Calculated properties

rigid-ion Morse (force field) predicts that monoclinic ZrO2 (under biaxial strain of -0.75% in the (001) plane) has a volume of 11.7 Å³/atom. In the lab, unstrained ZrO2 (P21/c) shows a volume of 11.88 Å³/atom (diffraction).